Crystal & Space group & System & experiment & Method & Volume [Å³ per atom] \\
\hline
α-TeO₂ & P4₁2₁2, no. 92 & biaxial ε∥ = -3%, (100) plane & unstrained TeO2 (P41212): volume = 14.70 Å³/atom (diffraction) & PET-OMAD-S (machine-learned potential) & 14.2 \\
Zn₃STe₂ & C222, no. 21 & biaxial ε∥ = -1.2%, (001) plane & - & Stillinger-Weber (force field) & 25.2 \\
ordered Sn₀.₅Ge₀.₅S & Cmc2₁, no. 36 & - & - & rev-vdW-DF2 & 23.2 \\
tantalum nitride (Ta₂N) & I4₁/amd, no. 141 & - & - & GGA-PBEsol & 13.0 \\
potassium zinc sulfide (K₆ZnS₄) & P6₃mc, no. 186 & - & - & GGA-PBE & 29.7 \\
N₂PCl & P3m1, no. 156 & - & - & rev-vdW-DF2 & 11.3 \\
ordered Lu₃Ga₀.₅Al₀.₅C & P4/mmm, no. 123 & - & - & PET-OMat-S (machine-learned potential) & 21.1 \\
yttrium niobium selenide (YNbSe₄) & P6̄m2, no. 187 & - & - & PBE+D3(BJ) & 23.8 \\